compound	space group	system	method	remark	result	expt.
Al$_{2}$GeSiO$_{7}$(010) slab	Cm, monoclinic	slab thickness = 11.8 Å	r2SCAN+D3(BJ)-ATM	-	E$_{surf}$ 2.0 J/m²	-
Ge6S2SeTe3	P1	neutral Ge vacancy (site 5 of 6), 24-atom cell	GGA-PBEsol	-	average displacement of first-nearest-neighbor atoms away from the defect site 0.002 angstrom; largest displacement magnitude among host-lattice atoms 0.461 angstrom	-
BaSrHf2O6	P4/mmm	-	SevenNet-0 (machine-learned potential)	-	atomic volume 15 Å³ per atom	-
pyrite-type iridium oxide	-	-	GGA-PBEsol	-	atomic volume 10 Å³ per atom	IrO2 (P42/mnm): volume 10.68 Å³/atom (diffraction)
NbVO5	Cm	(010) surface, 3.7 Å film	r2SCAN+D3(BJ)-ATM	-	IP 7.1 eV	-
Sn$_{4}$Hf$_{3}$GeN$_{8}$	Pm, monoclinic	-	PET-OMat-S (machine-learned potential)	-	ΔH$_{f}$ -0.6 eV per atom	-
GeBiSbTe4	R3m	sheet, 1 layer	DFT-LDA	-	IP 5.3 eV	-
RhIrO$_{4}$	Pmn2$_{1}$, orthorhombic	-	GGA-PBE	-	density of states within about 0.4 eV of the Fermi energy 0.512 states/eV per atom	-
ZrSn$_{3}$S$_{8}$	C2/m, monoclinic	two-dimensional (2D) nanosheet, 1L	revTPSS	doubtful: it includes the strain energy of another functional's geometry	ΔH$_{f}$ -0.7 eV per atom	-
TiNbCo$_{4}$	F$\bar{4}$3m, cubic	-	DFT-LDA	-	lattice parameter a 6.537 angstrom	-
WTaTe$_{4}$	P$\bar{6}$m2, hexagonal	$\mathrm{Fe_{W}}$ defect, site fraction 1/4	GGA-PBE	-	density of states within about 0.4 eV of the Fermi energy 0.517 states/eV per atom; spin polarization near E$_{F}$ 14.83 %; net spin magnetization integrated over the cell 1.532 μB; largest atomic spin magnetic moment 2.050 μB	-
InSb$_{3}$Te$_{6}$	-	neutral $\mathrm{V_{Te}}$ defect (site 1 of 6) in a sheet, supercell of 20 atoms	PBE+D3	doubtful	work function 4.5 eV	-
Mg2Zn2SeTe3	Pmm2	-	GGA-PBE	-	lattice parameter a 4.403 angstrom; length of lattice vector b 8.775 angstrom; cell length c 6.246 angstrom; volumetric mass density 4.412 g/cc; average nearest-neighbor distance 2.634 angstrom; mean separation ⟨d⟩ between zinc and its 4 closest neighbors 2.650 angstrom	-
Pd$_{4}$Pt$_{2}$Ge$_{3}$	Amm2, orthorhombic	-	PET-OMat-S (machine-learned potential)	-	atomic volume 16 Å³ per atom	-
Ba$_{2}$PCl	R$\bar{3}$m, rhombohedral	$\mathrm{O_{Cl}}$ defect, with 25% oxygen	r²SCAN	-	net spin magnetization integrated over the cell 1 μB; largest atomic spin magnetic moment 0.243 μB	-
MnNiF4	Cmmm	neutral F interstitial, 24-atom cell, from the pure elements	WC	doubtful: it includes the strain energy of another functional's geometry	ΔE$_{f}$ -1.5 eV	-
wurtzite InP	P63mc	(11-20) surface, 14.7 Å film	GGA-PBE	-	EA 4.2 eV	InP (zincblende, F-43m): electron affinity 4.35 eV (300 K)
corundum-type rhodium(III) oxide(0001) slab	-	slab thickness = 4.7 Å	WC	doubtful: it includes the strain energy of another functional's geometry	E$_{surf}$ 1.3 J/m²	-
ZrSn$_{3}$Se$_{7}$S	Cm, monoclinic	-	r2SCAN+D3(BJ)	-	directionally averaged hole effective mass (harmonic mean) 0.933 mₑ; formation energy referenced to the P$\bar{3}$m1 phases of ZrSn$_{3}$Se$_{8}$ and ZrSn$_{3}$S$_{8}$ -1.681 meV atom⁻¹	-
ScInAlN$_{3}$	P3m1, trigonal	-	SevenNet-0+D3(BJ) (machine-learned potential)	-	elastic stiffness coefficient c$_{44}$ 89.20 GPa; Voigt-Reuss-Hill Poisson ratio ν$_{VRH}$ 0.303; polycrystalline P-wave velocity 7.176 km s⁻¹; aggregate shear-wave velocity V$_{S}$ 3.813 km s⁻¹; elastic-constant Debye temperature T$_{D}$ 574.3 K	-
rhombohedral bismuth selenide	-	two-dimensional (2D) nanosheet, N = 2 layers	PBE+D3(BJ)	-	average nearest-neighbor distance 2.903 angstrom; thickness between the outermost atoms 16.52 angstrom; mean layer spacing 9.507 angstrom	-
aluminum nitride	-	$\mathrm{Ge_{Al}}$ defect in a sheet, site fraction 1/16	PET-OMat-S (machine-learned potential)	-	substitutional energy 2.3 eV	-
HfZrO4	Pc	F substituting for O (site 4 of 4), 12.5% F	GGA-PBE	doubtful: the run may have ended in a false, metastable or unconverged electronic or spin state	theoretical largest spacing between adjacent energy levels near the Fermi level 3.650 eV; theoretical E$_{LUMO}$ − E$_{HOMO}$ 0.000 eV	-
Na3As-type sodium phosphide(0001) slab	-	slab thickness = 13.2 Å	r²SCAN	doubtful: it includes the strain energy of another functional's geometry	E$_{surf}$ 0.4 J/m²	-
ordered NbSe$_{1.5}$Te$_{0.5}$	P3m1, trigonal	neutral $\mathrm{V_{Se}}$ defect (site 1 of 3), biaxially strained by +1% in the (0001) plane, supercell of 24 atoms, pure-element chemical potentials	DFT-LDA	doubtful: it includes the strain energy of another functional's geometry	ΔE$_{f}$ 2.7 eV	-
CaScPt4	F-43m	neutral Sc-on-Pt antisite, 24-atom cell, from the pure elements	GGA-PBE	doubtful: it includes the strain energy of another functional's geometry	ΔE$_{f}$ -0.2 eV	-
ordered Ge$_{0.5}$Si$_{0.5}$O$_{2}$(100) slab	P$\bar{4}$2$_{1}$m, tetragonal	slab thickness = 4.4 Å	GGA-PBEsol	-	IP 7.9 eV	-
Li$_{2}$RhPtGa$_{4}$	R$\bar{3}$m, rhombohedral	-	GGA-PBE	-	lattice parameter a 4.334 angstrom; cell length c 21.31 angstrom; volumetric mass density 8.492 g/cc; average nearest-neighbor distance 2.631 angstrom; minimum nearest-neighbour distance 2.615 angstrom	-
Rb$_{2}$N$_{2}$O$_{3}$Se$_{3}$	Pm, monoclinic	-	SevenNet-l3i5 (machine-learned potential)	-	atomic volume 28 Å³ per atom	-
Zr3CN	R3c	Se substituting for N, 1 in 6	GGA-PBEsol	-	substitutional energy 2.4 eV	-
PtPdGeSi(010) slab	Pmc2$_{1}$, orthorhombic	slab thickness = 6.1 Å	GGA-PBEsol	-	E$_{surf}$ 1.8 J/m²	-
SnGe$_{7}$Si$_{4}$	P3m1, trigonal	-	GGA-PBEsol	-	ΔH$_{f}$ 0.1 eV per atom	-